crystal	symmetry	system	method	remark	result	experiment
PtSe₂Te₂Zr	Cm	ultrathin sheet, 1-layer-thick film	PET-OMat-S (machine-learned potential)	doubtful: it includes the strain energy of another functional's geometry	enthalpy of formation -0.73 eV per atom	-
Ge₂LaO₈Ta	I4̄	Ge-site In (site 1 of 2), site fraction 1/4	DD-RSH-CAM	-	calculated energy gap between occupied and unoccupied states 4.059 eV; total spin magnetic moment of the cell 1 μ_B; max. atomic spin moment ms 0.769 μ_B	-
Ga₃GeSc₄	Pmm2	-	r2SCAN	-	lattice constant a 3.821 Å; cell parameter along the b axis 4.062 Å; length of lattice vector c 10.14 Å	-
zinc-blende CdS	F-43m	Sb substituting for Cd, 1 in 16	r2SCAN	-	substitutional energy 3.31 eV	-
(112̄0) NiO₆SrTe surface	P312	d_slab = 5.0 Å	SCAN+rVV10	-	magnetization M 0.22 Bohr magnetons per atom	-
O₂Se	Pmc2₁	Se-site Pb (site 2 of 2), with 6.25% lead	rVV10	-	average distance from the dopant site to its 3 nearest neighbors 2.214 Å; change in cell volume per atom 2.675 %	-
KC2N2I	C2/m	neutral K vacancy, 24-atom cell, from the pure elements	SevenNet-0 (machine-learned potential)	-	formation enthalpy 2.95 eV	-
ramsdellite-type O₂Ti	-	Ti-site Au, site fraction 1/8	PBE0	-	calculated maximum bandgap in the neighbourhood of the Fermi energy 2.342 eV; calculated energy gap between occupied and unoccupied states 2.342 eV; total spin magnetic moment of the cell 1 μ_B; max. atomic spin moment ms 0.392 μ_B	undoped O2Ti (phase not stated): band gap = 3.03 eV (300 K)
CaPd₆Ta	P4/mmm	Pd-site In (next to 4 Ca and 8 Pd), site fraction 1/24	HSE06	doubtful	D(E) averaged from about 0.4 eV below to about 0.4 eV above EF 0.132 states/eV per atom	-
(100) CaO₈V₂Zr surface	I4̄m2	d_slab = 7.0 Å	HSE06	-	calculated band gap 4.40 eV	-
(101) alpha-AlBr₄Cu surface	P4̄2c	d_slab = 10.0 Å	HSE12	-	calculated band gap 4.71 eV	bulk AlBr4Cu (P-42c): optical gap = 4.39 eV (powder, diffuse reflectance onset)
C₂Y₃	R3̄m	-	SevenNet-l3i5 (machine-learned potential)	-	B0 63 GPa	-
Ag₂GeHgSSe₃	Cm	-	PET-MAD-S 1.6+D3(BJ) (machine-learned potential)	-	atomic volume 25.1 A^3/atom	-
(110) Co₂La₆N surface	C2/m	d_slab = 11.2 Å	PBEsol	-	calculated band gap 0.00 eV	-
PbCd5S3Se3	Cm	neutral S vacancy (next to 2 Cd and 2 Pb), 36-atom cell	r2SCAN	-	average outward displacement of the defect's nearest neighbors -0.471 Å; maximum change in position of a host atom 0.735 Å	-
FeCoAl2	Pmma	Ga substituting for Al (next to 2 Co and 6 Fe), 1 in 16	r2SCAN+rVV10	doubtful: it includes the strain energy of another functional's geometry	substitutional energy 0.10 eV	-
AlCuS₂	P4̄m2	S-site O, site fraction 1/32	r2SCAN	-	substitutional energy -1.68 eV	-
InAl4As3Sb2	Cm	neutral In-on-As antisite (site 2 of 3), 30-atom cell	LDA	doubtful	total spin magnetic moment of the cell 0.492 μ_B; max. atomic spin moment ms 0.066 μ_B	-
(111) OSc₆Sn₂ surface	Fm3̄m	d_slab = 10.2 Å	HSE06	doubtful: it includes the strain energy of another functional's geometry	surface energy per unit area 1.12 J m⁻²	-
Al₃As₃InSb	R3m	neutral antisite As on the Sb sublattice, relative to the pure elements, supercell of 32 atoms	MACE-MPA-0 (machine-learned potential)	-	formation enthalpy -0.70 eV	-
CNTiV	R3m	N-site P (next to 6 Ti), site fraction 1/8	HSE06	-	substitutional energy 4.14 eV	-
Y3IrAl3SnGe	P3	-	r2SCAN+SOC	-	D(E) averaged from about 0.4 eV below to about 0.4 eV above EF 0.277 states/eV per atom	-
Pt₃S₂Se₃Te	Cm	ultrathin sheet, layer count 2	BEEF-vdW	-	calculated direct band gap 0.648 eV	-
AlGa₃O₈Si	Cm	O-site S (site 2 of 8), site fraction 1/16	SevenNet-0 (machine-learned potential)	-	substitutional energy 4.50 eV	-